Simulation summary

Formula	Symmetry	Case	Functional	Result	observed
orthorhombic ordered InP0.5As0.5	#31	In-site Zn (next to 4 As), substitution level 1/16	r²SCAN	lattice constant a 4.228 angstrom; b 16.99 angstrom; unit cell dimension c 5.937 angstrom; doped-site bond distance d_avg, averaged over the 4 nearest neighbours 2.462 angstrom; volume change per atom -1.592 %	-
trigonal Zr6FeBi2	#157	-	r²SCAN	lattice constant a 7.926 angstrom; unit cell dimension c 3.653 angstrom	-
rhombohedral CaNiF6	#148	F-site Cl, substitution level 1/24	HSE06	lattice constant a 5.290 angstrom; unit cell dimension c 13.96 angstrom; average distance from the impurity site to its closest neighbour 2.126 angstrom; volume change per atom 2.650 %	-
La2Ni2Zn	Immm	-	r²SCAN	lattice constant a 4.402 angstrom; b 5.480 angstrom; unit cell dimension c 8.430 angstrom; ρ_calc 7.522 g/cc; mean distance to the closest neighbouring atom 2.710 angstrom; shortest interatomic contact 2.587 angstrom	a = 4.381, b = 5.459, c = 8.605 Å (single crystal, single-crystal diffraction, on the paper's own axes)
tetragonal Hf5Te4	#87	-	r²SCAN	lattice constant a 10.71 angstrom; unit cell dimension c 3.795 angstrom	-
tetragonal Sc5GaTe4	#87	-	r²SCAN	lattice constant a 9.244 angstrom; unit cell dimension c 5.806 angstrom; ρ_calc 5.388 g/cc; mean distance to the closest neighbouring atom 2.791 angstrom; shortest interatomic contact 2.668 angstrom	-
cubic Zn4B6O13	#217	Zn-site Cd, substitution level 1/8	r²SCAN	lattice constant a 7.503 angstrom; doped-site bond distance d_avg, averaged over the 4 nearest neighbours 2.143 angstrom; volume change per atom 1.642 %	-
monoclinic NaH2S2O4	#5	O-site Se (site 3 of 4), 12.5% Se substitution	HSE06	lattice constant a 16.41 angstrom; b 6.677 angstrom; unit cell dimension c 5.845 angstrom; average distance from the impurity site to its closest neighbour 2.104 angstrom; volume change per atom 15.31 %	-